Simulation summary

Q: What does HSE06 hybrid DFT give for monoclinic Cl3 Cs1 Pd1 (C2/m, no. 12) (at the lattice parameters of CsPdBr3)?
A: The computed smallest direct gap is 3.232 eV.

Task: estimate the r2SCAN meta-GGA result for rhombohedral Mg1 Pb3 Se2 Te2 (R3m, no. 160).
Answer: lowest optical phonon at the zone centre (negative if imaginary) 35.55 cm⁻¹

Q: What does HSE06 hybrid DFT give for δ-AuSn (uniaxially strained by +1% along [0001], zero transverse strain)?
A: The density of states within about 0.2 eV of the Fermi level is 0.330 states/eV per atom, the mean Fermi velocity is 11.38 10⁵ m/s, the energy relative to the unstrained cell is 0.941 meV/atom and the uniaxial stress, positive in tension is 1.485 GPa.

Task: estimate the MS2 result for Mg2TeH2 (I4/mmm) (remark: doubtful: it includes the strain energy of another functional's geometry).
Answer: formation energy -0.4 eV per atom

Task: estimate the r2SCAN meta-GGA result for tetragonal Ac2 Cd1 O4 (I4/mmm, no. 139).
Answer: formation energy -2.7 eV per atom

Task: estimate the GGA-PBEsol result for tetragonal Ge1 La4 S2 Si1 (I-4m2, no. 119).
Answer: lowest optical phonon at the zone centre (negative if imaginary) 80.04 cm⁻¹

Task: estimate the HSE06 hybrid DFT result for cubic Fe7 Pd1 (Im-3m, no. 229).
Answer: volume 13 Å³ per atom

When unstrained KTaO3 (Pm-3m) is measured, the band gap is 3.4 eV.
Task: estimate the GGA-PBEsol result for perovskite KTaO3 (ε_[111] = -1%, uniaxial).
Answer: computed band gap 2.1 eV

Task: estimate the HSE06 hybrid DFT result for B19 TiPt ((001) biaxial strain, ε∥ = +2%, ε⊥ = 0).
Answer: computed band gap 0.0 eV

As measured, unstrained NiCN2 (P63/mmc) has a volume of 9.98 Å³/atom (293 K, diffraction).
Task: estimate the r²SCAN+rVV10 result for NiCN2 (R-3m) (-3% biaxial strain in the (0001) plane).
Answer: volume 9 Å³ per atom

Q: What does r2SCAN meta-GGA give for tetragonal Ge2 Hf1 Ti3 (I4mm, no. 107)?
A: The formation energy is -0.7 eV per atom.

Task: estimate the r2SCAN meta-GGA result for monoclinic Cl3 Mg3 P1 (Pm, no. 6).
Answer: volume 27 Å³ per atom

Q: What does GGA-PBEsol give for rhombohedral Al1 In4 P2 Sb3 (R3m, no. 160)?
A: The formation energy is -0.1 eV per atom.

Task: estimate the r2SCAN meta-GGA result for Bi4As2TeSe3 (Cm).
Answer: formation energy -0.2 eV per atom

Experimentally, Si (diamond cubic, Fd-3m) has a highest zone-centre phonon of 520 cm⁻¹ (single crystal, micro-Raman).
Task: estimate the modified Tersoff (force field) result for Si-III (remark: without LO-TO splitting).
Answer: highest zone-center phonon frequency 514 cm⁻¹

Q: What does SOGGA give for hexagonal Al1 P2 (P6/mmm, no. 191) (remark: doubtful: it relaxed to a cell whose proportions differ from the given one's by over 8%)?
A: The density of states within about 0.2 eV of the Fermi level is 0.417 states/eV per atom and the mean Fermi velocity is 12.46 10⁵ m/s.

Task: estimate the r²SCAN+D3(BJ) result for orthorhombic Ag1 Cu1 Fr2 Te4 Ti1 (C222, no. 21).
Answer: formation energy -0.8 eV per atom

Q: What does v2-sregTM give for orthorhombic Fe5 Pt1 (Cmmm, no. 65)?
A: The net magnetic moment is 2.3 μB per atom.

Task: estimate the OFR2 result for orthorhombic Al1 Ga1 Mg1 O4 (Imma, no. 74).
Answer: computed band gap 4.1 eV

Q: What does HSE06 hybrid DFT give for orthorhombic Ga4 Sr3 (Immm, no. 71)?
A: The bulk modulus is 34 GPa.

Q: What does MACE-MPA-0 (machine-learned potential) give for In5P2AsN2 (R3m)?
A: The volume is 23 Å³ per atom.

Q: What does GGA-PBEsol give for monoclinic Cu2 O4 Si1 Zn1 (C2/m, no. 12)?
A: The formation energy is -1.5 eV per atom.

Q: What does GGA-PBEsol give for trigonal Cd3 Hg3 S4 Te2 (P3m1, no. 156) (remark: without LO-TO splitting)?
A: The highest zone-center phonon frequency is 277 cm⁻¹.

Task: estimate the r2SCAN meta-GGA result for orthorhombic Al2 Cu3 Ru1 (Cmmm, no. 65) (at the lattice parameters of NiCu3Al2).
Answer: mean distance to the nearest neighbour 2.505 Å and mean distance from the Ru site to its 12 nearest neighbours 2.575 Å